With DFT-PBEsol, we obtain for CuMoPtTa (Pmmm) a compression modulus of 246 GPa.
With DFT-PBEsol, we obtain for GeTiV (I4/mmm) a compression modulus of 163 GPa.
With LAK, we obtain for Ga2RhRu (Fm-3m) an average volume per atom of 14.1 Å^3/atom.
With GAM, we obtain for BeMg3S3Te (R3m) a compression modulus of 53 GPa.
With DFT (r2SCAN), we obtain for Al2BInN4 (P-42m) an average volume per atom of 10.3 Å^3/atom.
Calculations on BrClO2Sr2Zn (I4mm) with r2SCAN+D3(BJ) yield a calculated minimum vertical band gap of 3.979 eV.
Calculations on SrCuSF (P4/nmm) with BEEF-vdW yield an E_form of -2.17 eV per atom.
Measurements on AuKSe2 (P4/mbm) find a volume of 27.16 Å³/atom (diffraction). Calculations on AuKSe2 (P4/mbm) with DFT-PBEsol yield an average volume per atom of 27.1 Å^3/atom.
Calculations on barium zinc oxysulfide (P3m1) with DFT (r2SCAN) yield a calculated minimum vertical band gap of 2.910 eV.
With HSE12s, we obtain for BaMgCu2P2 (P-3m1) (+1% biaxial strain in the (11-20) plane) an average volume per atom of 19.2 Å^3/atom.
With hybrid DFT (HSE06), we obtain for C4TaZr3 (Pm-3m) a near-Fermi-level density of states (DOS, window half-width ≈ 0.2 eV) of 0.151 states/eV per atom.
With PET-OMat-S (machine-learned potential), we obtain for zinc titanium nitride (I-42d) a polycrystalline shear modulus in the Voigt-Reuss-Hill approximation of 56.78 GPa, a VRH-averaged elastic modulus E of 151.5 GPa, a single-crystal elastic constant C11 of 199.6 GPa, a single-crystal elastic constant C12 of 119.9 GPa, a single-crystal elastic constant C13 of 130.3 GPa and a single-crystal elastic constant C33 of 210.8 GPa.